Calculated properties

Formula  Symmetry  Theory  Remark  Result  expt.
Mn8AlSi15O40  P1  r2SCAN+U  the magnetic order is undecided  maximum magnetic moment on an individual atom 4.19 μ_B; magnetization 0.36 T; min(E_non-FM) − EFM -1 meV per magnetic atom  -
MoTe7S4O27F  P1  r2SCAN+rVV10  the magnetic order is undecided  maximum magnetic moment on an individual atom 1.59 μ_B; magnetization 0.06 T; min(E_non-FM) − EFM 0.0 meV per magnetic atom  -
Y9Co8Ga7  Pm  r²SCAN  -  maximum magnetic moment on an individual atom 1.55 μ_B; magnetization 0.01 T; abs(P(EF)) 2 %  -
GdZr6WO16  I-4m2  r²SCAN  the magnetic order is undecided  maximum magnetic moment on an individual atom 6.88 μ_B; magnetization 0.34 T; min(E_non-FM) − EFM -2 meV per magnetic atom  -
CrMnPt2  P4/mmm  r²SCAN  -  maximum magnetic moment on an individual atom 3.91 μ_B; magnetization 0.15 T; abs(P(EF)) 61 %; min(E_non-FM) − EFM -398 meV per magnetic atom  -
K3Mn2Si2O8  P-4  r2SCAN+U  -  maximum magnetic moment on an individual atom 4.03 μ_B; magnetization 0.00 T; min(E_non-FM) − EFM -3 meV per magnetic atom  -
Ni3V2O8  P4332  HSE  the magnetic order is undecided  maximum magnetic moment on an individual atom 1.70 μ_B; magnetization 0.08 T  Ni3V2O8 (Cmce): ordered moment 2.4 μB (single crystal, for Ni, 0.1 K, single-crystal neutron diffraction)
Fe5As4  I4/m  OFR2  -  maximum magnetic moment on an individual atom 2.73 μ_B; magnetization 0.00 T; abs(P(EF)) 0.00 %; min(E_non-FM) − EFM -6 meV per magnetic atom  -
V2CSb  R-3m  r²SCAN  -  maximum magnetic moment on an individual atom 0.69 μ_B; magnetization 0.00 T; abs(P(EF)) 0.00 %; min(E_non-FM) − EFM -23 meV per magnetic atom  -
Mn3Fe  Pmmm  r²SCAN  -  maximum magnetic moment on an individual atom 3.63 μ_B; magnetization 1.22 T; abs(P(EF)) 34 %  -
ScCo16Si15  R3  r²SCAN  -  maximum magnetic moment on an individual atom 0.72 μ_B; magnetization 0.03 T; abs(P(EF)) 21 %; min(E_non-FM) − EFM 19 meV per magnetic atom  -
Ni4RuAlTe2  I4/mmm  r²SCAN  the magnetic order is undecided  maximum magnetic moment on an individual atom 1.05 μ_B; magnetization 0.00 T; abs(P(EF)) 0.00 %; min(E_non-FM) − EFM -2 meV per magnetic atom  -
KTl3Cr2V2Cl10F2  P1  r²SCAN  the magnetic order is undecided  maximum magnetic moment on an individual atom 3.35 μ_B; magnetization 0.00 T; min(E_non-FM) − EFM -83 meV per magnetic atom  -
Ag3CuRh2O6  C2/m  r²SCAN  -  maximum magnetic moment on an individual atom 0.87 μ_B; magnetization 0.00 T; abs(P(EF)) 0.00 %; min(E_non-FM) − EFM -8 meV per magnetic atom  -
TcIn14Al16SnSb32  P-42m  r2SCAN+rVV10  the magnetic order is undecided  maximum magnetic moment on an individual atom 0.59 μ_B; magnetization 0.01 T; min(E_non-FM) − EFM -1 meV per magnetic atom  -
MnV2F12  P21  r2SCAN+U+rVV10  the magnetic order is undecided  maximum magnetic moment on an individual atom 4.17 μ_B; magnetization 0.32 T; min(E_non-FM) − EFM 0.0 meV per magnetic atom  -
NiPt2Cu  P4/mmm  r²SCAN  -  maximum magnetic moment on an individual atom 0.94 μ_B; magnetization 0.30 T; abs(P(EF)) 37 %; min(E_non-FM) − EFM 5 meV per magnetic atom  -
Ni24Ge7S6  P1  r2SCAN+rVV10  the magnetic order is undecided  maximum magnetic moment on an individual atom 0.29 μ_B; magnetization 0.04 T; abs(P(EF)) 7 %; min(E_non-FM) − EFM 0.0 meV per magnetic atom  -
EuGe26Si26Se  R3m  r²SCAN  the magnetic order is undecided  maximum magnetic moment on an individual atom 6.61 μ_B; magnetization 0.00 T; abs(P(EF)) 0.00 %; min(E_non-FM) − EFM -2 meV per magnetic atom  -
FeRu3Al4  Im-3m  r²SCAN  -  maximum magnetic moment on an individual atom 2.37 μ_B; magnetization 0.00 T; abs(P(EF)) 0.00 %; min(E_non-FM) − EFM -49 meV per magnetic atom  -
KSr3Ir6O19  R3  r²SCAN  -  maximum magnetic moment on an individual atom 0.51 μ_B; magnetization 0.00 T; abs(P(EF)) 0.00 %; min(E_non-FM) − EFM -18 meV per magnetic atom  -
NaNiSi2O6  C2/c  r²SCAN  the magnetic order is undecided  maximum magnetic moment on an individual atom 0.98 μ_B; magnetization 0.11 T; min(E_non-FM) − EFM 2 meV per magnetic atom  -
MgW4O12  P1  r2SCAN+U  -  maximum magnetic moment on an individual atom 0.39 μ_B; magnetization 0.00 T; min(E_non-FM) − EFM -7 meV per magnetic atom  -
GaNb4Se8  R3m  r²SCAN  the magnetic order is undecided  maximum magnetic moment on an individual atom 0.38 μ_B; magnetization 0.04 T; min(E_non-FM) − EFM 2 meV per magnetic atom  -
InMoF6  R-3  HSE  the magnetic order is undecided  maximum magnetic moment on an individual atom 1.75 μ_B; magnetization 0.00 T  -
Tl2Ba5Mn5(SO4)12  P2  r2SCAN+U  the magnetic order is undecided  maximum magnetic moment on an individual atom 4.31 μ_B  -
Al7GeV7BO28  P1  HSE  the magnetic order is undecided  maximum magnetic moment on an individual atom 1.48 μ_B; magnetization 0.07 T; min(E_non-FM) − EFM -5 meV per magnetic atom  -
MnInO(BO3)  Pnma  r2SCAN+U  -  maximum magnetic moment on an individual atom 4.19 μ_B; magnetization 0.00 T; min(E_non-FM) − EFM -10 meV per magnetic atom  -
NaSr3Ge2Ta2O12  Pn-3m  r²SCAN  the magnetic order is undecided  maximum magnetic moment on an individual atom 0.20 μ_B; magnetization 0.05 T; abs(P(EF)) 99 %; min(E_non-FM) − EFM 2 meV per magnetic atom  -
Sr3IrO6  R-3  r2SCAN+rVV10  -  maximum magnetic moment on an individual atom 1.21 μ_B; magnetization 0.00 T; min(E_non-FM) − EFM -18 meV per magnetic atom  -
MnAuBi3  P21/m  r²SCAN  -  maximum magnetic moment on an individual atom 3.95 μ_B; magnetization 0.00 T; abs(P(EF)) 0.00 %; min(E_non-FM) − EFM -9 meV per magnetic atom  -
NaMn15Se15At  C2  HSE  -  maximum magnetic moment on an individual atom 4.40 μ_B; magnetization 0.00 T; min(E_non-FM) − EFM -84 meV per magnetic atom  -